Computed values

## Ca5Se4Te [I4/m], -3% biaxial strain in the (001) plane, other dimensions held
r²SCAN results
lowest optical phonon at the zone centre (negative if imaginary): 76.26 cm⁻¹
mean electronic relative permittivity: 5.418
long-wavelength refractive index (mean over directions): 2.328
birefringence (extraordinary less ordinary index): -0.018

## ZrO2 [C2/m], on the lattice of SnO2
SOGGA11 results
mean electronic relative permittivity: 4.058
long-wavelength refractive index (mean over directions): 2.014
lab value: unstrained ZrO2 (phase not stated): electronic permittivity 4.8 (from refractive index squared), refractive index 2.17

## AgPtSb [F-43m]
GGA-PBEsol results
remark: doubtful: two programs disagree under PBEsol
phonon-limited resistivity at 300 K: 32.9 μΩ cm

## Heusler NbNi2Sn
LAK results
volume: 15.3 Å³/atom
lab value: volume 14.58 Å³/atom (diffraction)

## Al3AsTe2 [C2/m]
GGA-PBEsol results
density of states within about 0.4 eV of the Fermi level: 0.265 states/eV per atom
highest zone-centre vibration of the computed cell: 303.2 cm⁻¹

## BaYS2F [P4/mmm]
PBEsol0 results
computed band gap: 3.53 eV

## KSbS2 [C2/c], +1.5% uniaxial strain along [010]
PET-MAD-S 1.6+D3(BJ) (machine-learned potential) results
volume: 28.8 Å³/atom

## Na4GaI2Cl3 [Cm]
GGA-PBEsol results
transverse speed of sound in a polycrystal: 1.807 km/s
elastic Debye temperature: 200.2 K

## GaAlAsSb [Pmm2], -2.4% biaxial strain in the (001) plane
GGA-PBEsol results
volume: 25.1 Å³/atom

## CdInGaSe2Te2 [C2], at 1 GPa
HISS results
computed band gap: 2.13 eV

## Pt3In2Cu [P-3m1]
PET-OMAD-S (machine-learned potential) results
lowest optical phonon at the zone centre (negative if imaginary): 47.50 cm⁻¹

## NiPtF6 [R-3]
r²SCAN results
remark: doubtful
lattice constant a: 4.915 Å
lab value: a = 4.94, c = 13.69 Å (LiSbF6 type, powder)

## MgSO4 [Pmn21]
r²SCAN results
volume: 10.7 Å³/atom
lab value: MgSO4 (Pnma): volume 11.39 Å³/atom (300 K, diffraction)

## InSb2Te [P-1]
PET-OMat-S (machine-learned potential) results
energy of formation: -0.11 eV/atom

## FePt2In [P4/mmm]
optB88-vdW results
remark: not the ground state
volume: 16.0 Å³/atom

## Al8NP7 [P-4m2], at 6 GPa
GGA-PBEsol results
volume: 17.8 Å³/atom